Simulation summary

At the r2SCAN level, NiTa8Se8 (space group Pnma) shows a V/N of 19.7 Å³ per atom. At the r2SCAN level, La2Ni2Ge (space group C2/c) shows a V/N of 20.2 Å³ per atom. According to r2SCAN, La2CuZn (space group P4/mmm) has a V/N of 25.4 Å³ per atom. According to r2SCAN+U, cubic KPu₄Cl₁₂ (space group #204) has a V/N of 33.8 Å³ per atom. At the r2SCAN+U level, monoclinic LaTiSi₂O₇ (space group #5) shows a V/N of 12.5 Å³ per atom. According to r2SCAN, tetragonal BaHfOS₂ (space group #123) has a V/N of 21.4 Å³ per atom. At the r2SCAN level, orthorhombic ScNpS₃ (space group #63) shows a V/N of 21.4 Å³ per atom. At the r2SCAN level, monoclinic SrEu(OH)₂Br₂ (space group #8) shows a V/N of 19.2 Å³ per atom. At the r2SCAN level, monoclinic CaSeO₃ (space group #14) shows a V/N of 14.2 Å³ per atom. At the r2SCAN level, monoclinic RuRh₂Pt₆ (space group #12) shows a V/N of 14.8 Å³ per atom. In experiments on Na2SrV3O9 (P21/c), the volume is 13.54 Å³/atom (diffraction). At the r2SCAN+U level, Na2SrV3O9 (space group P21/c) shows a V/N of 13.4 Å³ per atom. At the r2SCAN level, tetragonal V₄AlSn (space group #123) shows a V/N of 15.3 Å³ per atom. At the r2SCAN level, tetragonal LaAg₂SnGe (space group #107) shows a V/N of 22.8 Å³ per atom. According to r2SCAN, Sc4Ir2Pt (space group R-3m) has a V/N of 18.8 Å³ per atom. At the r2SCAN level, tetragonal NiPdZn₅ (space group #123) shows a V/N of 14.2 Å³ per atom. At the r2SCAN+rVV10 level, monoclinic Ba₆As₃P (space group #14) shows a V/N of 40.0 Å³ per atom.